DFT results

r2SCAN+rVV10 predicts that LiBiSe₂ (space group Fd-3m) has a volume of 24.0 Å³ per atom. r²SCAN gives YPd₄AgHg (space group Cmmm) a volume of 17.4 Å³ per atom. r2SCAN+D4 predicts that (H3O)UO2(HSeO3)(SeO4) (space group P21/c) has a volume of 12.7 Å³ per atom. r2SCAN+rVV10 gives AgCuGaAlS4 (space group P2221) a volume of 19.7 Å³ per atom. r²SCAN predicts that warwickite-type MgInBO₄ has a volume of 10.0 Å³ per atom. HSE06+D3 gives Li₂SrBiI (space group R-3m) a volume of 28.3 Å³ per atom. r²SCAN gives MgNiIn2 (space group Cmcm) a volume of 19.1 Å³ per atom. r²SCAN predicts that Y₈O₁₀(O₂)F₂ (space group C2/m) has a volume of 13.2 Å³ per atom. r²SCAN predicts that LuNb₃O₆ (space group P6₃22) has a volume of 12.5 Å³ per atom. r²SCAN gives Pt₈Al (space group C2/m) a volume of 15.1 Å³ per atom. GGA-PBEsol gives potassium metaniobate (KNbO₃) (space group P2₁/c) a volume of 15.9 Å³ per atom. When KNbO3 (P4mm) is measured, the volume is 12.98 Å³/atom (diffraction). r²SCAN gives Ir₄Si (space group Cmmm) a volume of 14.6 Å³ per atom. r²SCAN predicts that MoFeP (space group P4/nmm) has a volume of 12.2 Å³ per atom. r²SCAN predicts that In3Ga8CmF36 (space group P321) has a volume of 12.8 Å³ per atom. r2SCAN+rVV10 gives Ba₂FeS₄ (space group P2₁/m) a volume of 25.7 Å³ per atom. r²SCAN predicts that RuOF₂ (space group P6/mmm) has a volume of 22.0 Å³ per atom. r²SCAN gives Ta3Zn (space group P4/nmm) a volume of 17.2 Å³ per atom. r2SCAN+U+rVV10 gives NiTcSbO₇ (space group P-3) a volume of 13.1 Å³ per atom. r²SCAN gives B7AsP6 (space group R3) a volume of 11.9 Å³ per atom. r²SCAN predicts that Ga₃RhO₆ (space group Cm) has a volume of 10.8 Å³ per atom. r2SCAN+rVV10 predicts that Sr₅Ir₄As₄Br₂F₄ (space group I4/mmm) has a volume of 19.5 Å³ per atom. r²SCAN gives Li17Zr9N17 (space group P3m1) a volume of 10.6 Å³ per atom. r²SCAN gives MnTa₃O₆ (space group C2/m) a volume of 11.7 Å³ per atom. HSE gives KBiO3 (space group R-3c) a volume of 17.1 Å³ per atom.